Simulation summary

Y3Ge5 (P-62m) was studied in PBEsol with the coupling to phonons, where its Sommerfeld constant γ equals 11.72 mJ/(mol K²).
PdCl2 (C2/c) (temperature: 600, doping: 21) was studied in scattering in proportion to the density of states in r2SCAN with spin-orbit coupling, where its Seebeck coefficient at 600 K and an electron concentration of 10²¹ cm⁻³ with a scattering rate proportional to the density of states equals -62 uV/K and its Seebeck coefficient α with DOS-proportional scattering at a p-type doping level of 10²¹ cm⁻³ and 600 K equals 118 uV/K.
zinc-blende Ge0.5Si0.5 (F-43m) was studied in r2SCAN, where its formation energy per atom equals 0.01 eV atom⁻¹.
thallium antimony sulfide (P2_1/m) was studied in HSE06, where its average volume per atom equals 27.2 A^3/atom. In the lab, TlSbS2 (P-1) shows a volume of 26.66 Å³/atom (diffraction).
NaCa2BiH2 (Cmcm) was studied in G0W0 with spin-orbit coupling, where its calculated Eg equals 2.07 eV.
Within r2SCAN+rVV10, Na2(OH)Br (P21/m) is found to have an average volume per atom of 16.2 A^3/atom.
YNiAl4 (Cmcm) was studied in LDA, where its density ρ equals 4.31 g/cm^3 and its Fermi-level density of states equals 0.35 per eV per atom.
Within PBEsol, fully quasi-harmonic, NaInBi2 (P4/mmm) is found to have a PBEsol orientation-averaged coefficient of linear thermal expansion α at 300 K in the full quasiharmonic approximation of 33.7 ppm/K.
WGeSi (I4mm) was studied in r2SCAN, where its density ρ equals 11.07 g/cm^3, its cohesive energy equals 5.57 eV atom⁻¹ and its Fermi-level density of states equals 0.079 per eV per atom.
Within r2SCAN+rVV10, YHfSb (P4/nmm) is found to have a magnetization M of 0.00 μ_B/atom.
lithium aluminum sulfate (C2/m) was studied in r2SCAN, where its magnetization M equals 0.00 μ_B/atom.
SrLaNi4P4 (Cmmm) was studied in PBEsol, Reuss's bound at 300 K, where its BR (300 K, PBEsol) equals 100.9 GPa.